Ag12Ga2Hg3Mg3 [R32], wavelength: 633, thickness: 10 | PBEsol | b* (yellowness/blueness) 2 | C* value in CIELAB colour space 2 | solar absorptance αs (flat surface) 21 % | daylight transmittance at a film thickness of 10 nm 22 % | photon-energy span of the hyperbolic band 0.00 eV | polarised reflectance contrast ΔR at 633 nm 7 points
Hf2NiS4 [Cm] | r²SCAN+rVV10 | ΔHf -1.5 eV atom⁻¹
AlKO4Ti [P63] | r²SCAN | net magnetic moment μ 0.0 μB per atom
Cu2Pd2SnZn3 [Fmmm], wavelength: 800, thickness: 10 | PBEsol, for the best-conducting or the mean polarisation | energy of the first plasmon for the polarisation of highest conductivity or averaged over polarisations 13.69 eV
As2Li8Te [Immm] | r²SCAN | ΔHf -0.9 eV atom⁻¹
LiAg2 [P-3m1] | PBEsol | intrinsic resistivity at 300 K 4 μΩ cm
I2Sn [Pmmn] | rev-vdW-DF2 | ΔHf -0.5 eV atom⁻¹ [observed: I2Sn (C2/m): formation enthalpy = -143.9 kJ/mol, or -0.4971 eV/atom (298.15 K)]
GePbS2 [R-3m] | HSE06 | calculated energy gap 0.5 eV
tetragonal GeS2 [I-42d] | r²SCAN | r2SCAN high-frequency relative permittivity 5.52
ZrSnO4 [P2/c] | r²SCAN+rVV10 | effective hole mass mh* along the direction of largest mass 3.87 m_e | separation ΔE between the top valence band and the next lower band at the hole band edge 0.22 eV | minimum energy separation to the next conduction band for states near the CBM 0.32 eV | smallest energy separation to the next band among states near the valence band maximum 0.00 eV
Cu2KPt2Sb2 [R-3m] | r²SCAN | atomic volume 22 Å^3/atom
CsHg2 [Imma] | r²SCAN+rVV10 | net magnetic moment μ 0.0 μB per atom
Ag2BaS2 [I41/amd] | r²SCAN | theoretical density 5.17 g/cm^3 | cohesive energy 3.81 eV atom⁻¹
Li2Si [R-3m] | r²SCAN | intrinsic resistivity at 300 K 18 μΩ cm
InGeI4F2 [P3], element: Ge | r²SCAN | average Ge 3d5/2 screening shift 1.07 eV
LiMoO6Ta [R3] | DD-r²SCANH with spin-orbit coupling | bandgap difference (lowest direct − fundamental, DD-r2SCANH) 0.05 eV
As2BaO11Ta2 [R-3m] | r²SCAN | calculated energy gap 3.3 eV
GaLiPo2 [P-4m2] | r²SCAN+rVV10 | net magnetic moment μ 0.0 μB per atom
TaNbS4 [P-3m1] | r²SCAN | ΔHf -1.2 eV atom⁻¹
CaSe2Y [R-3m] | r²SCAN | calculated energy gap 0.0 eV
SbTe5Y2 [Amm2], wavelength: 800, thickness: 10 | PBEsol | b* (yellowness/blueness) -2 | C* value in CIELAB colour space 7 | solar absorptance αs (flat surface) 45 % | daylight transmittance at a film thickness of 10 nm 45 % | photon-energy span of the hyperbolic band 0.98 eV | polarised reflectance contrast ΔR at 800 nm 48 points
CdPdPrZn3 [P-6m2] | a learned potential, Reuss's bound at 300 K, on a structure that the potential relaxed and DFT didn't | MLIP-predicted bulk modulus (Reuss average) at 300 K 84.8 GPa
Ag2BaTl [Pmma] | r²SCAN | net magnetic moment μ 0.0 μB per atom
O4SSn [P21/m] | r²SCAN+rVV10 | net magnetic moment μ 0.0 μB per atom
LuPt2Sc [Fm-3m] | PBEsol | atomic volume 18 Å^3/atom
Ag2BeO4Si [C222] | r²SCAN | calculated energy gap 2.1 eV
CrMnO4 [Cmmm] | r²SCAN | ΔHf -2.1 eV atom⁻¹
orthorhombic CsCu5S3 | r²SCAN, at 300 K with vibrations | r2SCAN volume at 300 K including vibrational effects 19.25 Å^3/atom [observed: volume = 18.95 Å³/atom (diffraction)]
KTa(BO3)2 [R-3], gap: G0W0 | the Bethe-Salpeter equation (on r²SCAN's bands, from G0W0's gap) | calculated first bright exciton energy (based on the G0W0 gap) 5.45 eV
Pt5SiSn [P4/mmm] | r²SCAN | net magnetic moment μ 0.0 μB per atom
O3Te [R-3c] | r²SCAN+rVV10 (remark: without LO-TO splitting) | maximum zone-center phonon frequency (no LO-TO splitting) 849 cm-1
AsCa2S2Sc [I4/mmm] | r²SCAN | net magnetic moment μ 0.0 μB per atom